Computed values

Compound & Symmetry & Case & experiment & Theory & Remark & Result \\
\hline
CuPt-ordered GaP$_{0.5}$As$_{0.5}$ & R3m & - & - & PBE & - & elastic Debye temperature 370.2 K \\
orthorhombic SnWO$_{5}$ & Amm2 & - & - & MACE-MPA-0 (machine-learned potential) & without LO-TO splitting & highest zone-center phonon 838 cm⁻¹ \\
orthorhombic TiPtSiGe & Pmn2$_{1}$ & +3% uniaxial strain along [100] & - & SCAN & doubtful: the average over energy may be far from the value at the Fermi level itself, and can even change the other way & density of states within about 0.2 eV of the Fermi level 0.331 states/eV per atom \\
tetragonal ordered GaAs$_{0.2}$Sb$_{0.8}$ & P4/mmm & - & GaAs0.2Sb0.8 (alloy, F-43m): band gap 0.68 eV (polycrystal, 300 K, optical) & PW91 & - & calculated band gap 0.0 eV \\
cubic lithium arsenide & Fm$\bar{3}$m & - & Li3As (P63/mmc): volume 16.27 Å³/atom (diffraction) & PBE & - & volume 14 Å³ per atom \\
zinc aluminate spinel & - & -3% biaxial strain in the (001) plane & unstrained ZnAl2O4 (gahnite, Fd-3m): density 4.62 g/cm³ (298 K) & PBE & - & density 4.585 g/cm³; mean distance to the nearest neighbour 1.907 Å; shortest distance from O to its first shell of neighbours 1.899 Å; longest distance from O to its first shell of neighbours 1.957 Å; strain normal to the (001) plane 3.238 % \\
hexagonal TlGaSeTe & P$\bar{6}$m2 & - & - & LDA & doubtful: it includes the strain energy of another functional's geometry & formation energy -0.2 eV per atom \\
trigonal WCoAl & P3$_{1}$12 & - & - & MACE-MPA-0 (machine-learned potential) & - & formation energy 0.0 eV per atom \\
21R-silicon carbide & - & +1.5% uniaxial strain along [0001], other dimensions held & unstrained SiC (α, P63mc): electron mass 0.6 m_e (averaged effective mass) & PBEsol & - & electron effective mass 0.51 electron masses \\
Nb2CN & Fd-3m & - & - & r2SCAN & - & volume 11 Å³ per atom \\
cubic SbRb3 & Fm-3m & - & band gap 1.0 eV (cubic, Li3Bi type, p-type) & GW (G0W0@PBE) & - & calculated band gap 1.1 eV \\
wurtzite magnesium telluride & P6$_{3}$mc & - & volume 32.42 Å³/atom (diffraction) & PBEsol & - & volume 33 Å³ per atom \\
cubic VNiAs & F$\bar{4}$3m & on the lattice of VNiSb & - & r2SCAN & - & magnetic moment 0.7 μB per atom \\
monoclinic V$_{2}$O$_{4}$Se & C2/m & at 6 GPa & - & WC & - & density of states within about 0.2 eV of the Fermi level 0.684 states/eV per atom \\
SnGeSb$_{4}$Se$_{8}$ & - & ultrathin sheet & - & PBEsol & doubtful & work function 5.6 eV \\
Zn2PCl & P3m1 & -2.4% biaxial strain in the (0001) plane & - & LDA & - & energy relative to the unstrained cell 13.10 meV/atom; mean in-plane stress, positive in tension -4.188 GPa \\